Simulation summary

When a magnesium atom occupying an aluminum lattice site (MgAl) in ZnAl2Se4 (zinc aluminum selenide) (I-42m) (1 in 10) is calculated with r2SCAN, the substitution energy is 0.76 eV.
When BiPd4Pt4 (I4/mmm) is calculated with PBEsol, the stiffness matrix element C33 is 257.8 GPa, the stiffness matrix element C44 is 80.36 GPa, the ν (Hill average) is 0.384, the longitudinal wave velocity of the polycrystalline aggregate is 4.097 km/s, the polycrystalline shear wave velocity is 1.778 km/s and the θD from the mean sound velocity is 238.9 K.
We ran r²SCAN+rVV10 on a molybdenum atom occupying a mercury lattice site (MoHg) in cinnabar-type mercury selenide (1 in 12) (remark: doubtful: the moment doesn't fit the electron count, so bands are partly filled on this k-mesh) and found that its net spin magnetic moment per cell is 2.333 μB and its largest on-site spin moment is 1.991 μB.
When a (100)-oriented slab of CoPt2Zr (about 8 Å thick ({110} on the underlying tetragonal axes)) is calculated with HSE06, the calculated E_gap is 0.00 eV.
We ran HSE06 on a neutral nitrogen vacancy (VN) (next to 1 Si) in Mg2N4SiSn (P2221) (32-atom cell) and found that its largest displacement magnitude among host-lattice atoms is 0.303 angstrom.
When an iron atom occupying a tantalum lattice site (FeTa) (site 1 of 2) in triclinic bismuth tantalate (1 in 4) is calculated with WC (remark: doubtful: it includes the strain energy of another functional's geometry), the substitution energy is 7.09 eV.
We ran r2SCAN on a scandium atom occupying an yttrium lattice site (ScY) in CuGa4Pt3Y2 (C222) (1 in 6) and found that its DOS within ~0.4 eV of EF is 0.500 states/eV per atom.
When Mn9Si2Ge (P-3m1) is calculated with r²SCAN+rVV10, the DOS within ~0.4 eV of EF is 0.787 states/eV per atom, the electron spin polarization in an energy window around EF is -18.74 %, the largest on-site spin moment is 2.965 μB and the mixing energy relative to Mn3Ge and Mn3Si in the Pm-3m structure is 10.78 meV/atom.
We ran HSE06 on an indium atom occupying a tin lattice site (InSn) (next to 2 Ge, 1 Si and 1 Sn) in Ge4Si5Sn3 (Cm) (1 in 6) and found that its DOS within ~0.4 eV of EF is 0.087 states/eV per atom.
We ran r²SCAN+SOC on AgCaGe2 (Pnma) (remark: doubtful: it includes the strain energy of another functional's geometry) and found that its formation energy per atom is -0.39 eV atom⁻¹.
When a potassium atom occupying a bismuth lattice site (KBi) in Ba2BiO6Ta (R-3) (1 in 4) is calculated with PBEsol, the calculated widest band gap in the vicinity of the Fermi level is 2.497 eV and the calculated occupied-unoccupied gap is 0.000 eV. In the lab, Ba2BiO6Ta (R-3) shows a band gap of 3.2 eV (film, 40 nm, optical absorption).
When Co8P8Se3Te5 (P1) is calculated with SOGGA, the formation energy per atom is -0.48 eV atom⁻¹.
When an yttrium atom occupying a lanthanum lattice site (YLa) (next to 4 Ag and 8 Si) in AgLa2Si3 (Fmmm) (1 in 8) is calculated with r2SCAN, the DOS within ~0.4 eV of EF is 0.369 states/eV per atom.
When a copper atom occupying a nickel lattice site (CuNi) in GeNi2Sr (P63/mmc) (1 in 16) is calculated with HSE06, the DOS within ~0.4 eV of EF is 0.415 states/eV per atom.
When a chlorine atom occupying an oxygen lattice site (ClO) (5-fold site) in NaLiCO3 (lithium sodium carbonate) (P-62m) (1 in 18) is calculated with TASK, the calculated widest band gap in the vicinity of the Fermi level is 2.591 eV and the calculated occupied-unoccupied gap is 2.591 eV.
When In2Se5 (I4/m) is calculated with PBEsol, the mean atomic volume is 26.6 Å3/atom.